UOs2 (Fd-3m): calculated and measured properties

### Density
| source | value | notes |
|---|---|---|
| DFT-PBE | 19.24 g/cm³ | calculated |
| DFT-PBEsol | 19.96 g/cm³ | calculated |
| DFT (r2SCAN) | 19.3 g/cm³ | calculated |
| expt. | 19.42 g/cm³ | MgCu2 type (C15), 297 K, X-ray powder diffraction |

### Lattice constant a
| source | value | notes |
|---|---|---|
| DFT-PBEsol | 7.439 Å | calculated |
| expt. | 7.513 Å | MgCu2 type (C15), 297 K, X-ray powder diffraction |
| expt. | 7.497 Å | MgCu2 type |
| expt. | 7.512 Å | MgCu2 type |
| expt. | 7.498 Å | MgCu2 type |

### Volume
| source | value | notes |
|---|---|---|
| DFT-PBE | 17.79 Å³/atom | calculated |
| DFT (r2SCAN) | 17.74 Å³/atom | calculated |
| PET-OMat-S (machine-learned potential) | 17.87 Å³/atom | calculated |
| DFT-PBEsol | 17.15 Å³/atom | calculated |
| PBEsol+U | 17.15 Å³/atom | calculated |
| expt. | 17.68 Å³/atom | diffraction |